Calculated properties

Pb(HCO2)2 (lead diformate) in P212121 / r2SCAN, static, by perturbation theory / largest static nonlinear optical coefficient d for parallel polarisations: 0.16 pm/V / powder-averaged static SHG coefficient: 0.12 pm/V
Hf4GaN2 (hafnium gallium nitride) in Cmcm / r²SCAN / bulk modulus B: 193 GPa
ThRhCd2 in Cmcm, (130) surface / r²SCAN / work function φ: 3.85 eV
chalcopyrite lithium indium ditelluride in I-42d, temperature: 300, mass of: Li, mass: 107.9 / Boltzmann equation in the hybrid HSE06, with Li's mass set to 107.9 / κC/(κP + κC) at T = 300 K (phonon BTE, HSE06, mass substitution on one element): 2.47 % / HSE06-BTE ratio of four-phonon to total scattering for heat-conducting modes at T = 300 K, with the mass of one atomic species altered: 17.4 % / MFP above which phonons carry half of the heat at 300 K (HSE06 Boltzmann transport, mass of one element altered): 91.6 nm / lattice thermal conductivity along the a axis at 300 K from the Boltzmann transport equation using HSE06, with the mass of one element altered: 2.60 W/(m·K) / lattice thermal conductivity along the b axis at 300 K from the Boltzmann transport equation in HSE06 with the atomic mass of one element changed: 2.60 W/(m·K) / lattice thermal conductivity along the c axis at 300 K (BTE, HSE06) with the atomic mass of one element altered: 3.37 W/(m·K)
Ruddlesden-Popper Ba2ZrO4 in I4/mmm / perturbation theory (r2SCAN) / AMSET input high-frequency relative permittivity: 4.2
Ti4GaC3 in P63/mmc / r²SCAN / electrical resistivity of a square nanowire 8 nm wide at 300 K (r2SCAN, with any SOC correction): 30.2 μΩ cm / τ_Drude (300 K, r2SCAN, SOC-corrected where applicable): 26.1 fs / phonon-limited resistivity at 77 K from the Ziman formula (r2SCAN, including any spin-orbit correction): 2.35 μΩ cm / plasma frequency ωp (r²SCAN, with any spin-orbit correction): 3.13 eV / d ln ρe-ph/dT at T = 300 K (r2SCAN, SOC-corrected where applicable): 0.420 % per K / resistivity anisotropy ρ_max/ρ_min (r2SCAN, with any spin-orbit correction): 5.47
ZnInGaTe4 (zinc indium gallium telluride) in I-4 / r²SCAN / mass density: 5.56 g/cm^3 / formation energy with respect to competing phases: 3 meV atom⁻¹ / E_coh: 2.74 eV per atom
Dy6IrSe5 in C2/m, (11-1) surface / r²SCAN / work function φ: 2.85 eV
ZrVO4 (zirconium vanadium oxide) in P2/c / HSE / computed minimum direct energy gap: 2.60 eV
As4Te3 in R-3m / r2SCAN+rVV10 / bulk modulus B: 44 GPa
As4 Cd3 Cu2 O16 in P1 / Slack's formula on r2SCAN+U's elastic constants / phonon thermal conductivity at T = 300 K (Slack model): 0.7 W/(m·K)
diaspore-type scandium oxide hydroxide / r²SCAN / κL along the highest-κ direction at 300 K (r2SCAN, BTE): 26.34 W/(m·K)
O5 S2 Tb2 Ti2 in I4/mmm / HSE / optical permittivity ε_opt: 5.61 / lowest zone-center optical phonon frequency: 63 cm^-1 / highest zone-centre vibrational frequency including the LO shift: 1055 cm^-1
Ca3SnSe4 (calcium tin selenide) in P4/mmm, (110) surface / r²SCAN / surface energy per unit area: 0.35 J/m2
Mn3Co4Ga in I4/mmm / r2SCAN+DMFT at 600 K with a fixed double counting / relative change in ρ at one-tenth of the assumed scattering rate: 3 % / S²σ (paramagnetic, DMFT, T = 600 K): 1.4 μW/(cm K²) / κel (DMFT, PM phase, T = 600 K): 9.4 W/(m·K)
Cs1 O12 Se2 V3 in P63 / r2SCAN+U with the gap of HSE06, with independent particles / film k at 365 nm: 0.00 / thin-film refractive index (n) at λ = 365 nm: 2.36
Cs1 S4 Sb2 in P-1 / r2SCAN+rVV10 / enthalpy of formation: -0.65 eV per atom
IOF3 (iodine oxytrifluoride) in P212121 / HSE06+D3 / magnetization M: 0.00 μB/atom
sulvanite-type Cu3VTe4 in P-43m, (111) surface / r²SCAN (remark: may be polar) / surface energy per unit area: 0.53 J/m2
BiScS3 (bismuth scandium sulfide) in R3c / DD-RSH-CAM with spin-orbit coupling / computed Eg: 1.81 eV
Ag1 Cu1 Ge1 Hg1 Te4 in I-4 / r²SCAN / bulk modulus B: 47 GPa
Hf4GaGe (hafnium gallium germanide) in I422 / phonons alone in r2SCAN, at 300 K / electron mean free path at 300 K: 5.51 nm
A15 V3Ir in Pm-3n, (211) surface / r²SCAN / surface energy per unit area: 3.41 J/m2
Mg2PdIn in F-43m / r²SCAN / enthalpy of formation: -0.40 eV per atom
usovite-type Ba2CaCuV2F14 / Boltzmann equation in r2SCAN+U / off-diagonal share of the phonon thermal conductivity at 300 K in an r2SCAN+U BTE calculation: 38.80 % / mean phonon Γ/ω (r2SCAN+U, 300 K): 4.5 %
Ti3NbIn2C2 (titanium niobium indium carbide) in P3m1, (01-11) surface / r²SCAN / surface energy per unit area: 2.03 J/m2
CsK2Ho(PO4)2 in P-3m1 / HSE (remark: 4f levels left out) / computed minimum direct energy gap: 6.95 eV
Na2Si2O5 in Ccc2 / HSE / computed minimum direct energy gap: 6.29 eV / mass density: 2.43 g/cm^3 / formation energy with respect to competing phases: 11 meV atom⁻¹ [experiment: Na2Si2O5 (β, P21/c): density 2.56 g/cm³ (direct density measurement)]
Fe1 O6 Sb1 Ti1 in P42nm / r2SCAN+U / mass density: 5.44 g/cm^3 / formation energy with respect to competing phases: 6 meV atom⁻¹
Ni3In2S2 in R-3m / linear response in r2SCAN / r2SCAN e-ph coupling parameter λ (incl. SOC correction, if any): 0.24
Sr2Rh7P6 in P-421m / r2SCAN+rVV10 / volume: 16.8 Å³ per atom [experiment: volume 16.77 Å³/atom (diffraction)]
As3 S1 Y4 in I4/mmm / r2SCAN+rVV10 / enthalpy of formation: -1.99 eV per atom